Formula  Symmetry  Theory  Remark  Mean atomic volume [Å3/atom]  experiment
LiYPtGe  F4̄3m  HSE06  -  17.1  -
GdNbO4  P2/c  PBEsol  -  12.4  -
MgBeZnTe3  P3m1  PBEsol  -  27.6  -
FeCo₅B₂  P2₁  r2SCAN  -  9.4  -
CuZn₂Al  I4/mmm  r²SCAN+D4  -  13.5  -
NiCuAl  Cmcm  SevenNet-l3i5 (machine-learned potential)  doubtful: it relaxed to a cell whose proportions differ from the given one's by over 8%  12.0  -
SrBiO₃  C2/m  r2SCAN  -  15.7  SrBiO3 (P21/c): volume = 15.38 Å³/atom (diffraction)
YRhP  I4₁md  PET-OMat-S (machine-learned potential)  -  18.8  -